Compound	Space group	Case	experimental value	Functional	Remark	Result
Al5N2P2As	R3m	-3% uniaxial strain along [1-100], other dimensions held	-	PBEsol	-	lowest optical phonon at the zone centre (negative if imaginary) 43.25 cm⁻¹
Al<sub>3</sub>In<sub>3</sub>SbAs<sub>5</sub>	Cm	-	-	MACE-MPA-0 (machine-learned potential)	-	volume 27.8 Å³ per atom
Ba4MgTe5	R-3m	-	-	PET-OMAD-S+D3(BJ) (machine-learned potential)	-	elastic constant C44 30.69 GPa; Poisson's ratio (Hill average) 0.289; longitudinal speed of sound in a polycrystal 3.378 km/s; transverse speed of sound in a polycrystal 1.839 km/s; elastic Debye temperature 184.1 K
Ga<sub>2</sub>AlBAs<sub>4</sub>	P3m1	-	-	r2SCAN	-	formation energy -0.24 eV per atom
ScGaN2	P4/nmm	-	-	HSE06	-	theoretical smallest direct gap 1.494 eV
CaMg<sub>6</sub>In<sub>2</sub>	P4/mmm	-	-	PBEsol	without LO-TO splitting	highest zone-center phonon 249 cm⁻¹
ZnCdSn<sub>2</sub>O<sub>6</sub>	R3	-	-	PBEsol	doubtful	static dielectric constant 15.9
ZrRh<sub>3</sub>	R-3m	-	-	PET-OMat-S (machine-learned potential)	-	highest zone-centre vibration of the computed cell 211.6 cm⁻¹
Co<sub>2</sub>B	I4/mcm	-	-	MS-B86bl	-	formation energy -0.25 eV per atom
Pb<sub>2</sub>Sn<sub>2</sub>SeTe<sub>3</sub>	R-3m	-	-	HSE06	-	theoretical band gap 0.56 eV
tetragonal rutile SnO<sub>2</sub>	-	under biaxial strain of -0.75% in the (100) plane	unstrained SnO2 (rutile, P42/mnm): highest zone-centre phonon = 782 cm⁻¹ (single crystal, B2g, Raman active)	r2SCAN	without LO-TO splitting	highest zone-center phonon 769 cm⁻¹
Ga<sub>4</sub>CO<sub>4</sub>	I-4	-	-	HSE06	-	volume 13.0 Å³ per atom
AuSn	P2/m	-	AuSn (P63/mmc): formation enthalpy = -30.8 kJ/mol (solution calorimetry)	PBEsol+D3(BJ)	-	formation energy -0.10 eV per atom
IrCu	P4/nmm	-	-	PET-OMAD-S (machine-learned potential)	-	elastic constant C44 140.3 GPa; Poisson's ratio (Hill average) 0.273; longitudinal speed of sound in a polycrystal 4.991 km/s; transverse speed of sound in a polycrystal 2.790 km/s; elastic Debye temperature 394.5 K
Ba<sub>2</sub>HgTe<sub>2</sub>F<sub>2</sub>	P-4m2	-	-	HSE06	-	lowest optical phonon at the zone centre (negative if imaginary) 38.93 cm⁻¹
MgB<sub>2</sub>C<sub>2</sub>	Pnnm	+5.4% shear, axes [010] and [001]	-	HSE06	-	theoretical smallest direct gap 2.592 eV